With r2SCAN, we obtain for Lu2ZnSb (space group Amm2, orthorhombic) an electron-phonon coupling strength λ of 0.335 and an electron mean free path at 300 K of 5.811 nm.
With r2SCAN, we obtain for MgRuIrGa (space group F-43m) an electron-phonon coupling strength λ of 0.499 and an electron mean free path at 300 K of 5.425 nm.
With r2SCAN, we obtain for Zr3Ti3C4 (space group C2) (on the lattice of Zr3Mo3C4) an electron-phonon coupling strength λ of 0.510 and an electron mean free path at 300 K of 2.704 nm.
With PBEsol, we obtain for beta-LiAl (space group Fd-3m) (+0.75% biaxial strain in the (110) plane) an electron-phonon coupling strength λ of 0.286 and an electron mean free path at 300 K of 11.46 nm.
When unstrained ZrN (Fm-3m) is measured, the electron–phonon coupling constant is 0.627 (by McMillan's formula from the critical temperature). With PBEsol, we obtain for rock-salt ZrN (+1.6% biaxial strain in the (110) plane, other dimensions held) an electron-phonon coupling strength λ of 0.743 and an electron mean free path at 300 K of 5.334 nm.
With r2SCAN, we obtain for Y3Ir2Zn (space group P4/mmm) (on the lattice of Y3Ir2Au) (remark: doubtful) an electron-phonon coupling strength λ of 0.278.
Calculations on ScNi2B2 (space group C2/c, monoclinic) with r2SCAN yield an electron-phonon coupling strength λ of 0.856 and an electron mean free path at 300 K of 1.915 nm.
Calculations on trigonal BaSi2 (-1.5% biaxial strain in the (11-20) plane) with r2SCAN yield an electron-phonon coupling strength λ of 0.368 and an electron mean free path at 300 K of 8.941 nm.